Simulation summary

## CdMgS₂ in P4̄m2, no. 115, -3.6% equibiaxial strain in (001), other strain components zero
hybrid DFT (HSE06) results
theoretical energy gap: 3.25 eV

## HfAuZn2 in F-43m, on the lattice of HfPdZn2
DFT (PBEsol) results
theoretical energy gap: 0.00 eV

## SnSr₂S₃Se in Ama2, no. 40
DFT (LDA) results
theoretical energy gap: 2.02 eV

## CuCs₄Br₃ in Cmmm, no. 65
DD-r²SCANH results
theoretical energy gap: 3.98 eV

## GaCd₂CuS₄ in I4̄, no. 82
DFT (LDA) results
theoretical energy gap: 0.52 eV

## Ag2CuSn in Imm2
rSCAN results
theoretical energy gap: 0.00 eV

## SiGeC₂ in P4̄m2, no. 115
hybrid DFT (HSE06) results
theoretical energy gap: 2.32 eV

## In₆Pd in P4/mmm, no. 123
HISS+SOC results
theoretical energy gap: 0.00 eV

## Sn₇Se₂Te₅ in C2/m, no. 12, cell parameters taken from Pb₇Se₂Te₅
hybrid DFT (HSE06) results
theoretical energy gap: 0.25 eV

## MgSc2GeN4 in I-42m, on the lattice of MgSc2SiN4
DFT (PBEsol) results
theoretical energy gap: 2.85 eV

## cesium magnesium chloride in Pm3̄m, no. 221, cell parameters taken from CsCdCl₃
hybrid DFT (HSE06) results
theoretical energy gap: 4.88 eV
lab value: unstrained CsMgCl3 (P63/mmc): band gap 8.5 eV

## MoHfS₃Te in P3m1, no. 156
r²SCAN+D3(BJ) results
theoretical energy gap: 0.00 eV

## 2H-silicon, biaxially strained by +1.5% in the (0001) plane
hybrid DFT (HSE06) results
theoretical energy gap: 0.98 eV
lab value: unstrained Si (4-layer polytype, P63/mmc): band gap 1.2 eV (optical transmission)

## PtLaSbO₆ in P312, no. 149, biaxially strained by +0.8% in the (0001) plane
HSE12 results
theoretical energy gap: 4.61 eV

## aluminum niobate in F4̄3m, no. 216, under 6 GPa
hybrid DFT (HSE06) results
theoretical energy gap: 6.65 eV

## magnesium gallium selenide in P4̄2m, no. 111
DFT (PBEsol) results
theoretical energy gap: 1.22 eV
lab value: MgGa2Se4 (defect chalcopyrite-like, tetragonal, I-4): band gap 2.96 eV (powder, 300 K, UV-Vis-NIR diffuse reflectance)